First-principles data

formula & symmetry & system & functional & remark & result & experiment \\
\hline
NaTaI6 & C2/m & - & r2SCAN+D3(BJ) & - & average volume per atom 39 Å3/atom & - \\
MoIr$_8$ & I4/mmm, #139 & - & r2SCAN & doubtful: it includes the strain energy of another functional's geometry & formation energy from the elements -0.2 eV per atom & - \\
V3Cu & Cmmm & - & SevenNet-0 (machine-learned potential) & doubtful: it relaxed to a cell whose proportions differ from the given one's by over 8%; without LO-TO splitting & highest-frequency Γ mode without LO–TO splitting 268 cm⁻¹ & - \\
YAgAl & P6$_3$/mmc, #194 & - & PET-OMat-S (machine-learned potential) & - & formation energy from the elements -0.4 eV per atom & - \\
Tl-2212 (Ba$_2$CaCu$_2$Tl$_2$O$_8$) & - & at 4 GPa & SG4 & - & average volume per atom 14 Å3/atom & Ba2CaCu2Tl2O8 (I4/mmm) at ambient pressure: volume 14.52 Å³/atom (diffraction) \\
FeMoS$_4$Cl & P4/nmm, #129 & - & TASK & - & net magnetic moment μ 0.0 Bohr magnetons per atom & - \\
SnSe & P2$_1$/m, #11 & -2% uniaxial strain along [100] & r2SCAN+rVV10 & - & average volume per atom 27 Å3/atom & unstrained SnSe (Fm-3m): volume 27.27 Å³/atom (diffraction) \\
Au2Te2Se & C2/m & - & r2SCAN & doubtful: the cells may differ in a second way, such as a distortion that only some of them made, so their differences needn't come from the stated change & formation energy from the elements 0.0 eV per atom & - \\
V$_2$WSi$_6$ & C222, #21 & +2% uniaxial strain along [001], other dimensions held & rMS-RPBEl & - & near-Fermi-level density of states (DOS, window half-width ≈ 0.2 eV) 0.494 states/eV per atom & - \\
wolframite-type ScTaO$_4$ & - & +2.4% uniaxial strain along [010] & GW (G0W0 from HSE06) & - & theoretical minimum direct band gap 6.412 eV & - \\
Ti2Co3Rh3 & R-3m & - & PET-OMat-S (machine-learned potential) & - & formation energy from the elements -0.4 eV per atom & - \\
SrCoF$_6$ & R$\bar{3}$m, #166 & - & TASK & - & net magnetic moment μ 0.6 Bohr magnetons per atom & - \\